First-principles data

crystal, space group, expt., method, calculated band gap [eV]
RuSbS, #14, -, DD-r2SCANH with spin-orbit coupling, 1.33
CuC₂NH₅I, #2, -, HSE06+D3, 3.72
Si₂BP, #122, -, r2SCANh, 1.00
In₂CuPS₂, #119, -, HSE06, 1.01
ilmenite sodium niobate, -, NaNbO3 (Pbcm): band gap 3.48 eV, HSE06, 5.60
SnBeAg₂Se₄, #82, -, an optimally tuned hybrid with spin-orbit coupling, 1.67
V₄Ga₂O₉, #165, -, r2SCAN+rVV10, 0.29
Hf3SiO8, P-43m, -, HSE06, 6.06
PtMgLiGe, #216, -, r2SCAN, 0.00
Ca4As2O9, P-3c1, -, HSE06, 5.19
Zn₄KP₃, #166, -, r2SCAN, 0.74
calcium metagermanate wollastonite, -, -, HSE06, 5.43
Ca4Ta2O9, P21/c, -, HSE06, 5.64
Ti₃Si, #194, -, r2SCAN, 0.00
Ba₂TeF₂, #139, -, HSE06, 3.17
Bi₂Sr₂O₂S₃, #12, -, HSE06, 2.04
TiZn₂ON₂, #186, -, HSE06, 3.55
chalcopyrite copper aluminum disulfide, #122, band gap 3.5 eV (chalcopyrite), an optimally tuned hybrid with spin-orbit coupling, 3.54
Th₂SI₂, #166, -, rev-vdW-DF2, 0.00
RbBiS2, R-3m, "band gap 1.36 eV (300 K, thermal gap)", HSE06, 2.06
Ti₂Al₂BaO₈, #147, -, HSE06, 6.58
TaIBr₄, #59, -, HSE06, 3.01
Ga₃SiCN₃, #6, -, an optimally tuned hybrid with spin-orbit coupling, 4.23
10H-silicon carbide, #156, "SiC (4H, P63mc): band gap 3.25 eV (298 K)", r2SCAN, 2.38